Calculated properties

r2SCAN gives Cr2Rh2C (R-3m) a total magnetic moment per atom of 0.0 μB/atom.
HSE06 predicts that monoclinic V3BaO8 (P21/m) has a calculated band gap of 3.0 eV.
r2SCAN predicts that Ni3Sn-type LaAl3 (P63/mmc) has a V/N of 22 Å3/atom.
r2SCAN predicts that hexagonal CuNpGe (P63/mmc) has an incompressibility of 88 GPa.
r2SCAN, averaged at 300 K, over all directions gives orthorhombic Y2Ba2O5 (Pbam) an average effective mass of holes of 6.47 mₑ.
r2SCAN predicts that stannite-type SnZnCu2Se4(112) has a γ_surf of 0.4 J/m².
r2SCAN+rVV10 gives tetragonal Pd3PbP16F48 (I-4m2) (remark: the magnetic order is undecided) a largest local moment of 0.40 Bohr magnetons and a spontaneous magnetization of 0.02 T.
r2SCAN+U (on a learned potential's structures, which DFT didn't relax again where its forces were small, with any size correction from that potential's own relaxations) predicts that orthorhombic FeNiSiO4 (Pnma) (ion: Cu, by: interstitial, directions: 1) has a copper interstitial migration energy along the most favorable pathway of 1.069 eV.
HSE06 gives monoclinic In2Ag2GeS6 (Cc) a calculated band gap of 2.1 eV. As measured, it has an optical gap of 1.96 eV (single crystal, 300 K, at fixed absorption level 300 cm-1, optical transmission).
r2SCAN gives HfZr7O16 (P1) a crystal density of 6.54 g/cm^3, an E_compound − E_competing phases of 17 meV per atom and an E_coh of 7.55 eV per atom.
r2SCAN predicts that tetragonal BiCu2Y5 (I4/mcm) has a total magnetic moment per atom of 0.0 μB/atom.
an estimate of Ce³⁺'s light (PBEsol ΔSCF and a learned potential's force constants, scaled to measurement) predicts that orthorhombic BaKPS4 (Pnma) has an estimated Eem (Ce³⁺, 5d→4f) of 3.17 eV.
r2SCAN gives monoclinic Al2BaO4 (P21) (no spin) a calculated smallest direct band-gap energy Eg,dir of 4.74 eV. Experimentally, Al2BaO4 (P63) has a band gap of 5.8 eV (approximate).
the study of adsorption in HSE06 (starting from r2SCAN's structures) predicts that stannite SnCdCu2S4(001) (slab: large) has a DFT-HSE06 adsorption energy of atomic sulfur of 1.34 eV.
r2SCAN+rVV10 gives rhombohedral BiTlTe2(0001) (R-3m) an ionization potential of 4.3 eV.
r2SCAN+rVV10 gives triclinic FeZn3Hg8Te12(10-1) (P1) a γ_surf of 0.4 J/m².
PBEsol gives tetragonal SnNi2Sc2 (P4/mbm) a shear modulus of 45 GPa and a Young modulus of 119 GPa.
r2SCAN predicts that NbRu (P4/mmm) has a total magnetic moment per atom of 0.2 μB/atom.
HSE06 predicts that Mg2GaPN4 (Pmn21) has a calculated band gap of 4.1 eV.
r2SCAN predicts that Sn7SiO16 (Immm) has a V/N of 12 Å3/atom.
r2SCAN predicts that tetragonal Zn2RuSc (I4/mmm) has a shear modulus of 49 GPa and a Young modulus of 132 GPa.
r2SCAN gives cubic Bi4Ni3U3 (I-43d) a crystal density of 12.76 g/cm^3, an E_compound − E_competing phases of -36 meV per atom and an E_coh of 4.30 eV per atom.
r2SCAN predicts that rhombohedral Ni9LuGd2 (R3m) (elements: metals) has a lowest formation energy of an AB + BA antisite defect pair of -0.11 eV.
r2SCAN+rVV10 predicts that Hf6Co16Ge7 (Fm-3m) has a shear modulus of 112 GPa and a Young modulus of 281 GPa.